Simulation summary

crystal & symmetry & case & theory & average volume per atom [Å^3/atom] & measured \\
\hline
AlCu2GaO4 & P-3m1 & +1.6% biaxial strain in the (0001) plane & r²SCAN & 10.7 & - \\
BiCaPSr2 & P4/mmm & at 3 GPa & PBEsol & 32.4 & - \\
Al2Cd5 & C2/c & - & r²SCAN & 20.7 & - \\
Ag2F3 & R-3c & started as R-3 & r²SCAN & 14.4 & - \\
cesium hexachlororhenate(IV) (Cs2ReCl6) & Fm-3m & - & MACE-MPA-0 (machine-learned potential) & 33.6 & volume = 29.96 Å³/atom (diffraction) \\
marcasite ferrous disulfide & Pnnm & - & r²SCAN & 13.5 & volume = 13.61 Å³/atom (diffraction) \\
La2NiPtO6 & C2/m & spins parallel & WC & 12.1 & - \\
Pt3RhSi4Sr2 & P-4m2 & - & r²SCAN+rVV10 & 17.8 & - \\
Cd4SSnTe4 & R-3m & - & PET-OMAD-S (machine-learned potential) & 26.1 & - \\
ordered ZrS0.5Se1.5 & Cm & - & r²SCAN+D3(BJ) & 20.1 & - \\
As5Ir2O12 & C2/m & - & PBEsol & 12.1 & - \\
V2Se5 & Pmmn & - & rVV10 & 29.0 & - \\
Sr2ScTaO6 & P4/mmm & +1% uniaxial strain along [001] & PET-MAD-S 1.6 (machine-learned potential) & 13.4 & - \\
xenon(II) fluoride (XeF2) & I4/mmm & - & r²SCAN+D4 & 21.0 & - \\
Ag5Ni3 & Amm2 & - & PET-OMat-S (machine-learned potential) & 15.1 & - \\
BaRh3Zn2 & P6/mmm & -1.2% biaxial strain in the (0001) plane & r²SCAN+SOC & 17.8 & - \\
Si2Sn & Imma & - & optB86b-vdW & 20.2 & - \\
Cr3PtAu4 & P2/m & -1.2% uniaxial strain along [100] & PBEsol & 15.4 & - \\
zinc monosulfide (ZnS) & P6_3mc & at 10 GPa & r²SCAN & 17.7 & ZnS (16-layer polytype, P63mc) at ambient pressure: volume = 19.78 Å³/atom (diffraction) \\
carbon bisulfide (CS2) & Cmce & at 2 GPa & LDA & 19.1 & - \\
ordered Hf0.125Ti0.875O2 & P1 & - & PET-MAD-S 1.6 (machine-learned potential) & 11.0 & - \\
C6H6 & Pbca & +2.25% biaxial strain in the (010) plane & rVV10 & 9.5 & unstrained C6H6 (Pbca): volume = 10.30 Å³/atom (150 K, diffraction) \\
Ag2GaInS4 & I-42m & - & PBEsol & 22.3 & - \\
ordered ZnAs0.75P1.25 & P1 & - & HSE06 & 21.3 & - \\
Hf2N2O & C2/m & - & PET-OMat-S+D3(BJ) (machine-learned potential) & 11.7 & - \\
Be2Hg3Se3Te2 & R3m & at 4 GPa & MS-PBEl & 21.6 & - \\
CaF6InV & P312 & -1% uniaxial strain along [0001] & PBEsol & 17.2 & - \\
NbFeSb & P63mc & - & TM & 16.5 & - \\
Na2O4PTl & I-42m & - & MS1 & 14.8 & - \\
Ag5Cu3 & P2/m & - & r²SCAN+rVV10 & 14.9 & - \\
Bi2N2Pb3Sr3 & P-3m1 & at 3 GPa & PBEsol & 25.2 & - \\
La2PdPtIn2N2 & P21/m & - & r²SCAN & 19.7 & - \\